Calculated properties

Calculations on a neutral Si vacancy (site 2 of 4) in Ge5Si4C in Imm2 (50-atom cell) with GFN1-xTB (tight binding) yield a density of states within about 0.4 eV of the Fermi level of 0.146 states/eV per atom. With r2SCAN, we obtain for a neutral Sb vacancy in Y2SbTe in R-3m (28-atom cell) a density of states within about 0.4 eV of the Fermi level of 0.457 states/eV per atom. With HSE06, we obtain for trigonal As$_2$C$_2$MnTi$_3$ in P3m1 a density of states within about 0.4 eV of the Fermi level of 0.313 states/eV per atom, a spin polarisation near the Fermi level of -25.99 % and a largest spin moment on one atom of 3.030 μB. Calculations on low-temperature orthorhombic La$_2$NiO$_4$ with r2SCAN yield a density of states within about 0.4 eV of the Fermi level of 0.055 states/eV per atom, a spin polarisation near the Fermi level of -79.85 % and a largest spin moment on one atom of 1.659 μB. Experimentally, La2NiO4 (Cmce) has an ordered moment of 1.7 μB (for Ni, roughly, by neutron diffraction). Calculations on a neutral Hf antisite on the Zr site (site 3 of 3) in tetragonal HfN$_5$NbZr$_3$ in I4mm (calculated in a cell of 50 atoms) with r2SCAN+SOC (remark: doubtful: the cells may differ in a second way, such as a distortion that only some of them made, so their differences needn't come from the stated change) yield a density of states within about 0.4 eV of the Fermi level of 0.289 states/eV per atom. Calculations on WSi4C5 in R3m with r2SCAN+rVV10 yield a density of states within about 0.4 eV of the Fermi level of 0.194 states/eV per atom. Calculations on trigonal N$_5$TaTi$_2$W$_2$ in P3m1 with r2SCAN yield a density of states within about 0.4 eV of the Fermi level of 0.415 states/eV per atom. Calculations on As on the Se site (site 3 of 6) in monoclinic MoNbSe$_6$W in Cm (1 of 18 replaced) with GFN1-xTB (tight binding) yield a density of states within about 0.4 eV of the Fermi level of 0.589 states/eV per atom. Calculations on a neutral native F interstitial in triclinic AgF$_6$Hg in P-1 (calculated in a cell of 32 atoms) with MVS yield a density of states within about 0.4 eV of the Fermi level of 0.226 states/eV per atom. With MS0, we obtain for a neutral Ca-on-Pd antisite in Ca2Pd3Si in R-3m (24-atom cell) a density of states within about 0.4 eV of the Fermi level of 0.385 states/eV per atom. Calculations on tetragonal Ge$_2$NbV$_2$Zr in P4mm with mBEEF yield a density of states within about 0.4 eV of the Fermi level of 0.473 states/eV per atom. With HSE12, we obtain for Ta3Sn in Pm-3n a density of states within about 0.4 eV of the Fermi level of 0.715 states/eV per atom. Calculations on Al substituting for Hg in MnHgTe2 in R-3m (1 in 7) with LDA yield a density of states within about 0.4 eV of the Fermi level of 0.505 states/eV per atom, a spin polarisation near the Fermi level of 10.83 %, a net spin moment of the cell of 23.06 μB and a largest spin moment on one atom of 3.692 μB. With PBEsol, we obtain for In5S7 in C2/m a density of states within about 0.4 eV of the Fermi level of 0.164 states/eV per atom, a shear modulus (Hill average) of 19.30 GPa, a Young's modulus (Hill average) of 49.83 GPa, a Poisson's ratio (Hill average) of 0.291, a longitudinal speed of sound in a polycrystal of 3.617 km/s and a transverse speed of sound in a polycrystal of 1.963 km/s. With HISS, we obtain for a neutral W antisite on the Ta site in hexagonal C$_5$Ta$_2$W$_3$ in P-6m2 (calculated in a cell of 40 atoms) a density of states within about 0.4 eV of the Fermi level of 0.294 states/eV per atom. With r2SCAN+D3(BJ), we obtain for a neutral Mo vacancy defect (site 2 of 4) in monoclinic Mo$_4$N$_8$RuTi$_3$ in Cm (calculated in a cell of 32 atoms) a density of states within about 0.4 eV of the Fermi level of 0.398 states/eV per atom. Calculations on NbVCr4 in F-43m with PBEsol yield a density of states within about 0.4 eV of the Fermi level of 1.196 states/eV per atom. With v2-sregTM, we obtain for tetragonal Co$_3$Si$_5$V in I-4m2 a density of states within about 0.4 eV of the Fermi level of 0.368 states/eV per atom. With r2SCAN+rVV10, we obtain for the neutral O interstitial in tetragonal Ta$_2$VW$_3$ in P4/mmm (calculated in a cell of 24 atoms) a density of states within about 0.4 eV of the Fermi level of 0.573 states/eV per atom. With HSE06, we obtain for a neutral Zn antisite on the Co site in monoclinic CoO$_2$Zn in Pc (calculated in a cell of 32 atoms) a density of states within about 0.4 eV of the Fermi level of 0.000 states/eV per atom, a net spin moment of the cell of 3 μB and a largest spin moment on one atom of 2.461 μB. Calculations on Ni substituting for Ru (site 3 of 3) in Ru6RhAl7 in P4/mmm (8.33% Ni) with r2SCAN yield a density of states within about 0.4 eV of the Fermi level of 0.577 states/eV per atom. Calculations on orthorhombic AuIr$_5$Zn$_6$ in Immm with HSE06 yield a density of states within about 0.4 eV of the Fermi level of 0.279 states/eV per atom. Calculations on Ti on the Sc site in tetragonal B$_2$GeRh$_5$Sc$_2$ in P4/mbm (1 of 8 replaced) with HSE06 yield a density of states within about 0.4 eV of the Fermi level of 0.192 states/eV per atom. With PBEsol, we obtain for tetragonal Al$_4$Ba$_2$Ga$_3$Si in P-4m2 (remark: doubtful) a density of states within about 0.4 eV of the Fermi level of 0.241 states/eV per atom.